Computed values

| Formula | Symmetry | System | Method | Remark | Formation energy from the elements [eV atom⁻¹] | lab value |
|---|---|---|---|---|---|---|
| indium(III) chloride | - | two-dimensional crystal | rSCAN | doubtful: it includes the strain energy of another functional's geometry | -1.39 | - |
| Pb2MgS3 | P-3m1 | - | DFT-LDA | - | -0.96 | - |
| cadmium gallate | I-4 | - | r2SCAN meta-GGA | - | -1.79 | CdGa2O4 (Fd-3m): formation enthalpy -1356 kJ/mol (298 K, Kubaschewski's thermochemical tables) |
| Nb3CN2 | Immm | - | revPBE | doubtful: it includes the strain energy of another functional's geometry | -0.92 | - |